{"compound": "B1 BaO", "system": "at 2 GPa", "method": "revTPSS", "calculated smallest direct gap [eV]": 1.913, "measured": "BaO (NaCl type, Fm-3m) at ambient pressure: smallest direct gap 3.98 eV (single crystal, 2 K, direct gap at X point)"}
{"compound": "In2WO6", "space_group": "P42/mnm, No. 136", "system": "+2% biaxial strain in the (001) plane, other dimensions held", "method": "PBE", "lowest optical phonon at the zone centre (negative if imaginary) [cm⁻¹]": 50.00}
{"compound": "fcc Au", "method": "r2SCAN", "volume [Å³/atom]": 17.8, "measured": "volume 16.88 Å³/atom (293 K, diffraction)"}
{"compound": "wurtzite CdS", "system": "+0.75% biaxial strain in the (0001) plane", "method": "PBE", "remark": "doubtful", "static permittivity": 10.3, "measured": "unstrained CdS (P63mc): static permittivity 9.4"}
{"compound": "ordered Si0.5Ge0.5", "space_group": "P63/mmc, No. 194", "method": "optB88-vdW", "energy of formation [eV/atom]": 0.46}
{"compound": "Ca2Ge", "space_group": "Pnma, No. 62", "system": "-1.5% biaxial strain in the (001) plane", "method": "HSE06@PBE", "calculated smallest direct gap [eV]": 0.787}
{"compound": "Zr", "space_group": "Fm-3m, No. 225", "method": "PBE", "density of states within about 0.2 eV of the Fermi level [states/eV per atom]": 1.417}
{"compound": "SiAl2", "space_group": "P-3m1", "system": "on the lattice of GaAl2", "method": "SCAN", "density of states within about 0.2 eV of the Fermi level [states/eV per atom]": 0.396}
{"compound": "WSTe", "space_group": "R3m", "system": "at 2 GPa", "method": "PBE+D3(BJ)", "volume [Å³/atom]": 19.7}
{"compound": "TaReS2Te2", "space_group": "P3m1", "method": "LDA", "density of states within about 0.2 eV of the Fermi level [states/eV per atom]": 0.815}
{"compound": "KTaS3", "space_group": "R3m, No. 160", "system": "at 8 GPa", "method": "r2SCAN", "lattice constant a [Å]": 6.675, "lattice constant c [Å]": 8.233, "density [g/cm³]": 4.959, "mean distance to the nearest neighbour [Å]": 2.470, "shortest distance from S to its first shell of neighbours [Å]": 2.264, "longest distance from S to its first shell of neighbours [Å]": 2.502}
{"compound": "ordered Mg0.5Cd0.5I1.25Cl0.75", "system": "atomically thin sheet, +4% biaxial strain in its plane", "method": "PBEsol", "energy relative to the unstrained cell [meV/atom]": 15.41, "mean in-plane stress, positive in tension [N/m]": 1.317}